First-principles data

formula	space group	system	functional	remark	result	experimental value
BaMgLa2O5	Immm	-	HSE06	-	calculated maximum bandgap in the neighbourhood of the Fermi energy 4.049 eV; calculated energy gap between occupied and unoccupied states 4.049 eV	-
rhombohedral CaCrF6	R-3, #148	-	LC-ωPBE	doubtful	calculated maximum bandgap in the neighbourhood of the Fermi energy 9.124 eV	-
trigonal Fr2LiAlF6	P-3m1, #164	neutral F interstitial, cell size N_atoms = 30	r²SCAN	-	calculated maximum bandgap in the neighbourhood of the Fermi energy 6.614 eV; calculated energy gap between occupied and unoccupied states 0.633 eV	-
triclinic bismuth niobate	-	-	PBEsol+U	-	calculated maximum bandgap in the neighbourhood of the Fermi energy 2.511 eV; calculated energy gap between occupied and unoccupied states 2.511 eV	band gap 3.36 eV (powder, diffuse reflectance)
monoclinic MnPdO4	P21/c, #14	neutral Mn on the Pd site, cell size N_atoms = 36	r²SCAN	-	calculated maximum bandgap in the neighbourhood of the Fermi energy 0.320 eV; calculated energy gap between occupied and unoccupied states 0.320 eV	-
trigonal RbAg3Te2	P-3m1, #164	neutral Ag-site vacancy, cell size N_atoms = 36	DD-RSH-CAM	-	calculated maximum bandgap in the neighbourhood of the Fermi energy 1.998 eV; calculated energy gap between occupied and unoccupied states 1.998 eV; total spin magnetic moment of the cell 1 μB; maximum spin magnetic moment on a single atom 0.283 μB	-
orthorhombic Sr3Hf2O7	Ccce, #68	S on the O site (site 2 of 3), 1 in every 14 substituted	DD-r2SCANH	-	calculated maximum bandgap in the neighbourhood of the Fermi energy 6.436 eV; calculated energy gap between occupied and unoccupied states 6.436 eV	-
In2PAs	Pmm2	-	N12-SX	-	calculated maximum bandgap in the neighbourhood of the Fermi energy 0.952 eV; calculated energy gap between occupied and unoccupied states 0.952 eV	-
monoclinic Sn2Ge3Si7	Pm, #6	-	mBEEF	-	calculated maximum bandgap in the neighbourhood of the Fermi energy 0.787 eV; calculated energy gap between occupied and unoccupied states 0.787 eV	-
Ta2O5	Pmmn	Al substituting for Ta, 12.5% Al	HSE06	doubtful: the moment doesn't fit the electron count, so bands are partly filled on this k-mesh	calculated maximum bandgap in the neighbourhood of the Fermi energy 2.059 eV; calculated energy gap between occupied and unoccupied states 0.000 eV; total spin magnetic moment of the cell 1.499 μB; maximum spin magnetic moment on a single atom 1.047 μB	undoped Ta2O5 (Amm2): band gap 4.0 eV (powder, diffuse reflectance)
wolframite-type InVO4	P2/c	Al substituting for In, 1 in 4	HSE06	-	calculated maximum bandgap in the neighbourhood of the Fermi energy 3.053 eV; calculated energy gap between occupied and unoccupied states 3.053 eV	-
RbScCr2O8	C2/m	neutral Sc-on-Cr antisite, 36-atom cell	GW (G0W0@r2SCAN)	-	calculated maximum bandgap in the neighbourhood of the Fermi energy 4.504 eV; calculated energy gap between occupied and unoccupied states 4.504 eV	-
tetragonal GeSi6	I41/amd, #141	Ga on the Si site (site 1 of 3), 1.67% Ga doping	r²SCAN	-	calculated maximum bandgap in the neighbourhood of the Fermi energy 0.605 eV; calculated energy gap between occupied and unoccupied states 0.000 eV	-
tetragonal AgAlGeS4	I-4, #82	-	HISS+SOC	-	calculated maximum bandgap in the neighbourhood of the Fermi energy 3.914 eV; calculated energy gap between occupied and unoccupied states 3.914 eV	-
triclinic AlPSSe3	P1, #1	-	vdW-DF-cx	-	calculated maximum bandgap in the neighbourhood of the Fermi energy 1.613 eV; calculated energy gap between occupied and unoccupied states 1.613 eV	-
post-titanite CaGe2O5	-	Mn on the Ca site, 1 in every 4 substituted	HSE06	-	calculated maximum bandgap in the neighbourhood of the Fermi energy 3.885 eV; calculated energy gap between occupied and unoccupied states 3.885 eV; total spin magnetic moment of the cell 5 μB; maximum spin magnetic moment on a single atom 4.509 μB	-
tetragonal K2HF	P4/mmm, #123	-	HSEsol	-	calculated maximum bandgap in the neighbourhood of the Fermi energy 5.104 eV; calculated energy gap between occupied and unoccupied states 5.104 eV	-
hexagonal FrCdCl3	P63/mmc, #194	Se on the Cl site, 1 in every 18 substituted	HSEsol	-	calculated maximum bandgap in the neighbourhood of the Fermi energy 2.393 eV; calculated energy gap between occupied and unoccupied states 1.603 eV; total spin magnetic moment of the cell 1 μB; maximum spin magnetic moment on a single atom 0.537 μB	-
triclinic Na2BSO4F3	P-1, #2	-	r²SCAN	-	calculated maximum bandgap in the neighbourhood of the Fermi energy 6.844 eV; calculated energy gap between occupied and unoccupied states 6.844 eV	-
Rb2GeF6	P63mc	neutral Ge vacancy, 36-atom cell	HSE06	doubtful: the cell, or its vacuum, may be too small for this result	calculated maximum bandgap in the neighbourhood of the Fermi energy 3.792 eV; calculated energy gap between occupied and unoccupied states 3.792 eV; total spin magnetic moment of the cell 4 μB; maximum spin magnetic moment on a single atom 0.744 μB	-
zincblende SiGe	-	-	WC	-	calculated maximum bandgap in the neighbourhood of the Fermi energy 0.456 eV; calculated energy gap between occupied and unoccupied states 0.456 eV	Si0.5Ge0.5 (alloy, amorphous): optical gap 1.43 eV (film, hydrogenated a-Si,Ge:H, about 50 at.% Ge, magnetron sputtered, Tauc plot)
monoclinic lutetium pyrosilicate	C2/m, #12	Se on the Si site, 1 in every 6 substituted	r2SCAN+D3(BJ)	-	calculated maximum bandgap in the neighbourhood of the Fermi energy 4.290 eV; calculated energy gap between occupied and unoccupied states 4.290 eV	undoped Lu2Si2O7 (C2/m): optical gap 7.15 eV (10 K, exciton peak in synchrotron VUV luminescence excitation)
triclinic Mg2CdHgSe4	P1, #1	Al on the Hg site, 1 in every 4 substituted	GGA-PBEsol	-	calculated maximum bandgap in the neighbourhood of the Fermi energy 1.077 eV; calculated energy gap between occupied and unoccupied states 0.000 eV	-
Sn2TeS6	P-31m	Cl substituting for S, 1 in 18	HSE06+D3(BJ)	-	calculated maximum bandgap in the neighbourhood of the Fermi energy 1.351 eV; calculated energy gap between occupied and unoccupied states 0.000 eV	-